DFT results

## BiZn2 [P6/mmm]
RPBE+SOC results
V/N: 23.4 Å^3/atom

## CGe [R3m]
PET-MAD-S 1.6 (machine-learned potential) results
V/N: 11.9 Å^3/atom

## CdHgZnTe3 [P3m1], -3.6% biaxial strain in the (0001) plane
GGA-PBEsol results
V/N: 30.7 Å^3/atom

## AsBrSn2 [Amm2]
r2SCAN+rVV10 results
V/N: 27.3 Å^3/atom

## rock-salt CTi [Fm-3m]
CHGNet 0.3.0 (machine-learned potential) results
V/N: 10.2 Å^3/atom
experimental value: volume = 10.13 Å³/atom (diffraction)

## CdO [Fm-3m]
MACE-MPA-0 (machine-learned potential) results
V/N: 13.6 Å^3/atom
experimental value: volume = 12.94 Å³/atom (diffraction)

## Li2VSbO6 [P4/m]
GGA-PBE results
V/N: 10.6 Å^3/atom

## MnFe2Ni3 [C2/m], -1.5% biaxial strain in the (100) plane
PET-OMat-S (machine-learned potential) results
V/N: 11.2 Å^3/atom